## Be2TaVGa2 (P-6m2, hexagonal)
DFT (LDA) results
remark: doubtful: it includes the strain energy of another functional's geometry
E_form: -0.12 eV/atom

## InTe2 (P-3m1, trigonal), (001) biaxial strain, ε = -1%
PET-MAD-S 1.6 (machine-learned potential) results
volume per atom: 30.4 Å³ per atom

## cubic BaZrO3 (Pm-3m, cubic), -1.2% uniaxial deformation along [111]
PET-MAD-S 1.6 (machine-learned potential) results
volume per atom: 14.8 Å³ per atom
experimental value: unstrained BaZrO3 (Pm-3m): volume = 14.73 Å³/atom (diffraction)

## KCu2CoF7 (C2/c, monoclinic)
DFT (r2SCAN) results
total magnetic moment per atom: 0.00 μB per atom

## Co2Ni2Cu (R-3m, rhombohedral)
RPBE results
DOS within ~0.2 eV of EF: 1.079 states/eV per atom
DOS spin polarization near EF: -70.96 %
largest on-site spin moment: 1.643 μB

## TiNbO4 (Cmmm, orthorhombic)
RPBE results
volume per atom: 11.6 Å³ per atom

## Bi2CoFeO6 (R3)
DFT-PBEsol results
remark: doubtful: the gap is so narrow that the bands may be inverted
harmonic average of the effective mass of holes over crystal directions: 0.856 mₑ

## K2PbCuBr6 (Fm-3m, cubic)
PET-OMat-S (machine-learned potential) results
aggregate compressional wave velocity VP: 2.820 km s⁻¹
transverse acoustic velocity vT in polycrystalline form: 1.173 km s⁻¹
elastic-constant Debye temperature TD: 122.5 K

## K5NiP2 (P6_3/mmc, hexagonal)
DFT-PBE results
largest on-site spin moment: 0.610 μB

## FePt2 (P-3m1, trigonal)
DFT-PBE results
calculated density: 16.84 g/cm³
⟨dNN⟩: 2.648 Å
unit-cell parameter a: 2.752 Å
lattice constant c: 6.701 Å
average distance from the Pt site to its 12 nearest neighbors: 2.771 Å

## CrNbS4 (Cmmm)
DFT (r2SCAN) results
remark: doubtful: it includes the strain energy of another functional's geometry
E_form: -0.89 eV/atom

## In2Ga2N3Sb (P3m1, trigonal)
DFT-PBE results
theoretical electronic band gap: 0.00 eV

## Fe2PtPd (Cmmm, orthorhombic), P = 6 GPa
EAM (force field) results
volume per atom: 12.6 Å³ per atom

## Ti2VCN2 (P-3m1)
DFT-PBE results
remark: doubtful
DOS within ~0.2 eV of EF: 0.474 states/eV per atom

## CaMg2Bi2 (P-3m1, trigonal), (0001) biaxial strain, ε = +1%
WC results
harmonic average of the effective mass of holes over crystal directions: 0.079 mₑ
strain energy Es: 1.274 meV per atom
⟨σ∥⟩ (tension positive): 0.828 GPa
experimental value: unstrained CaMg2Bi2 (P-3m1): hole mass = 0.46 m_e (single crystal, density-of-states mass from room-temperature Seebeck and Hall data)

## MnFe2Pt4Ni5 (Pmmm, orthorhombic)
SevenNet-l3i5 (machine-learned potential) results
isotropic shear modulus μ (Hill approximation): 71.58 GPa
VRH Young's modulus: 192.0 GPa
ν_VRH: 0.341
aggregate compressional wave velocity VP: 4.739 km s⁻¹
transverse acoustic velocity vT in polycrystalline form: 2.326 km s⁻¹
elastic-constant Debye temperature TD: 330.9 K

## CoPt3Ge4 (Pm, monoclinic), (001) biaxial strain, ε = +1.5%
DFT (r2SCAN) results
remark: doubtful: the average over energy may be far from the value at the Fermi level itself, and can even change the other way
DOS within ~0.2 eV of EF: 0.322 states/eV per atom

## MgCuPI (P4/mmm, tetragonal)
PBE+D3 results
E_form: -0.09 eV/atom

## Ta2O5 (Cmmm, orthorhombic), -3% uniaxial deformation along [100]
PET-OMAD-S (machine-learned potential) results
softest optical mode frequency at q = 0 (negative if unstable): 18.87 cm-1

## Pb2HfSnO6 (P4/mmm, tetragonal), in the unit cell of Pb2TiSnO6
WC results
theoretical lowest direct bandgap: 2.490 eV

## TaW2Mo (P2/m, monoclinic), (001) biaxial strain, ε = +2.25%
rSCAN results
DOS within ~0.2 eV of EF: 0.387 states/eV per atom
mean Fermi speed: 7.443 10⁵ m/s

## TiGeO4 (Cmmm, orthorhombic)
RPBE results
theoretical electronic band gap: 1.29 eV

## ZrReSe4, 2D slab, in the unit cell of MoReSe4
DFT-PBE results
⟨dNN⟩: 2.553 Å
vertical height h between the lowest and highest atoms: 3.643 Å
average distance from the Zr site to its 6 nearest neighbors: 2.642 Å

## GaAlPSb (P3m1, trigonal)
DFT (LDA) results
remark: doubtful: the gap is so narrow that the bands may be inverted
average electron effective mass: 0.19 mₑ